Formula	Space group	Case	expt.	Theory	Remark	Theoretical band gap [eV]
tetragonal HfZr2Ag	P4/mmm	(110) surface, 4.4 Å film	-	PBEsol	-	0.00
tetragonal BaPtIn3	P4/nmm	(100) surface, 9.6 Å film	-	HSE12s	-	0.00
monoclinic Mg2SeIBr	C2/m	-	-	PBEsol+D3(BJ)	-	2.72
tetragonal W4Mo5	I4/mmm	(110) surface, 20.0 Å film	-	vdW-DF-C09	-	0.00
orthorhombic antiperovskite Sr3SiO	-	(001) surface, 7.0 Å film	bulk Sr3SiO (Pnma): band gap 0.84 eV (powder, diffuse reflectance)	HSE12s	-	0.35
tetragonal BaAgSb	I41md	-	-	PBEsol	doubtful: the gap is so narrow that the bands may be crossed or inverted	0.09
rhombohedral BaSiF6	R-3m	(11-20) surface, 7.2 Å film	-	HSE06	-	9.17
rhombohedral AuInSn2	R3m	(11-20) surface, 4.3 Å film	-	rMS-RPBEl	-	0.00
triclinic Ta9V3Nb2	P1	-	-	r2SCAN	-	0.00
monoclinic Zr2Ta3Si4	P21/c	(010) surface, 13.6 Å film	-	vdW-DF3-opt1	-	0.00
tetragonal Ba4CaAg	P4/mmm	(110) surface, 5.8 Å film	-	HSE06	-	0.00
Ti2NiZn5	I4/mmm	(100) surface, 7.7 Å film	-	HSE06	-	0.00
cubic Rb3BiS4	I-43m	-	-	HSE06	-	2.54
trigonal CsRbZn2P2	P-3m1	(11-20) surface, 10.2 Å film	-	LDA	-	0.99
Pb2SeTe	Pmn21	(100) surface, 6.8 Å film	bulk PbSe0.5Te0.5 (alloy, Fm-3m): band gap 0.3 eV (300 K, optical gap)	HISS	-	1.02
trigonal Ir2BiO6	P-31m	(11-20) surface, 10.6 Å film	-	PBEsol	not the ground state	0.00
orthorhombic Ba6HfZr3O14	Amm2	-	-	r²SCANh	-	4.60
tetragonal YTaO4	I41md	-	YTaO4 (phase not stated): optical gap 5.0 eV (luminescence excitation spectrum)	HSE06	-	4.90
hexagonal RuAl6Si2	P-62m	(10-10) surface, 5.8 Å film	-	HSE06	-	0.00
NbMnIrAl	F-43m	(110) surface, 10.7 Å film	-	HISS	doubtful	0.45
trigonal Mg3IrCu2	P-3m1	(10-10) surface, 7.6 Å film	-	TM	-	0.00
K2NaNbSe4	-	(100) slab, about 12 Å thick (on the ordered crystal's own axes), with S for the outermost Se	-	HISS+SOC	-	2.90
hexagonal Ni3GaTe2	P63/mmc	-	-	rVV10	-	0.00
ScInAl2N4	P3m1	(11-20) surface, 6.6 Å film	-	LDA	-	1.58